Computed values

CuW in R3̄m, no. 166; GGA-PBEsol; heat of formation 0.42 eV/atom
Al₂GaInN₄ in Pm, no. 6, [001], [010] shear strain component = +4.5%; GGA-PBE; mean nearest-neighbour distance 1.936 Å; shortest Al–neighbor distance in the first coordination shell 1.854 Å; maximum first-shell bond length around aluminum 1.975 Å
H₂HfMoO₆ in R3̄, no. 148; GGA-PBE; V/N 9.2 Å3/atom
PtLu₂Li in Fm3̄m, no. 225, +1.6% uniaxial strain parallel to [001]; SevenNet-l3i5 (machine-learned potential); ΔE vs. the undeformed cell 0.822 meV per atom; uniaxial stress (+ tensile, − compressive) 0.814 GPa
CoPtGeSi in Pmn2₁, no. 31; r2SCAN+rVV10 (remark: doubtful: it includes the strain energy of another functional's geometry); heat of formation -0.43 eV/atom
Zn₃CdO₄ in R3m, no. 160, (0001) in-plane biaxial strain of +0.75%; GGA-PBEsol; lattice parameter a 3.310 Å; cell length c 32.73 Å; calculated density 5.977 g/cc; mean nearest-neighbour distance 1.989 Å; shortest O–neighbor distance in the first coordination shell 1.943 Å; maximum first-shell bond length around oxygen 2.201 Å
Ga₂In₄AsSb₅ in P3m1, no. 156; vdW-DF-C09; V/N 32.2 Å3/atom
AlPtTa₃Nb₃ in R3, no. 146, (0001) in-plane biaxial strain of +2.25%; GGA-PBE; density of states within about 0.2 eV of the Fermi energy 1.331 states/eV per atom
MgHgSeTe in R3m, no. 160; PET-MAD-S 1.6 (machine-learned potential); V/N 31.1 Å3/atom
CrMoSi₂ in P2₁, no. 4; CHGNet 0.3.0 (machine-learned potential); V/N 13.4 Å3/atom
MoO3, sheet, -1.5% biaxial strain in its plane; GGA-PBE; electron affinity χ 6.78 eV
Ca₄CI₄ in I4/mmm, no. 139; PET-MAD-S 1.6 (machine-learned potential); heat of formation -1.21 eV/atom
GeSe, 2D sheet, uniaxial ε = +3% along the shortest lattice translation; PW91 (remark: doubtful: the k-points may have missed a band edge, or a crossing of bands); electron affinity χ 3.59 eV
6H-SiC in P63mc; PBE0; calculated minimum vertical band gap 4.914 eV [experiment: SiC (3C, F-43m): smallest direct gap 6.0 eV (298 K)]
wurtzite BeTe, (0001) in-plane biaxial strain of -2.4%; GGA-PBE; ΔE vs. the undeformed cell 12.22 meV per atom; average of the two in-plane principal stresses (tension taken as positive) -3.714 GPa
Y2FeAlO6 in P4/mmm; PET-OMat-S (machine-learned potential); lowest optical phonon frequency at Γ (imaginary shown as negative) -135.2 1/cm
RbC₈ in P6/mmm, no. 191, (0001) in-plane biaxial strain of -3%; PBE+D3(BJ) (remark: doubtful); density of states within about 0.2 eV of the Fermi energy 0.195 states/eV per atom
TiV2NbO8 in Immm, +1.5% shear strain between [100] and [001]; GGA-PBEsol; density of states within about 0.4 eV of the Fermi energy 0.468 states/eV per atom; electron spin polarization in an energy window around E_F 85.83 %; highest spin magnetic moment among all atomic sites 1.028 μ_B; ΔE vs. the undeformed cell 0.768 meV per atom; shear stress τ 1.583 GPa
Mg4Cu4S5Se3 in R3m; GGA-PBEsol; V/N 20.7 Å3/atom
Al₅NP₄ in R3m, no. 160; GGA-PBE; m_h* (harmonic average over directions) 0.380 m_e
ZnO in P6₃mc, no. 186; HSE06@PBE; calculated E_gap 2.51 eV [experiment: ZnO (phase not stated): band gap 3.4 eV (bulk, experimental value)]
ReTaS₂Se₂ in P3m1, no. 156; GGA-PBEsol; density of states within about 0.2 eV of the Fermi energy 0.778 states/eV per atom; highest spin magnetic moment among all atomic sites 0.010 μ_B
rock-salt AlN; GGA-PBEsol; bulk modulus 263 GPa [experiment: bulk modulus 304 GPa (shock compression equation of state)]
MoVSe₂Te₂ in P3m1, no. 156; PBE+D3(BJ); magnetic moment 0.14 μB per atom
InScAlN₃ in Imm2, no. 44; PET-MAD-S 1.6+D3(BJ) (machine-learned potential) (remark: without LO-TO splitting); highest phonon wavenumber at q = 0 (without LO–TO splitting) 640 1/cm
TaVSe5 in I4mm; RPBE; density of states within about 0.2 eV of the Fermi energy 0.616 states/eV per atom; electron spin polarization in an energy window around E_F 14.31 %; highest spin magnetic moment among all atomic sites 0.474 μ_B
IrCo3 in Cmc21; PW91; magnetic moment 1.31 μB per atom
InScN₂ in P3̄m1, no. 164, +2.4% axial strain along [0001] at fixed cross-section; GGA-PBE; lowest optical phonon frequency at Γ (imaginary shown as negative) 65.71 1/cm
Zn₄MgO₅ in R3m, no. 160; GGA-PBE; heat of formation -1.67 eV/atom
EuAu5 in P6/mmm; GGA-PBEsol; V/N 20.3 Å3/atom [experiment: volume 20.53 Å³/atom (diffraction)]
AlInN₂ in P6̄m2, no. 187; PBEsol+D3(BJ); calculated E_gap 0.83 eV [experiment: Al0.5In0.5N (alloy, wurtzite, P63mc): optical gap 2.56 eV (film, sputtered on sapphire, degenerate n-type 10^20-10^21 cm-3, Burstein-Moss shifted)]
ZrPtS4 in C2/m; PBE+D3(BJ); heat of formation -0.99 eV/atom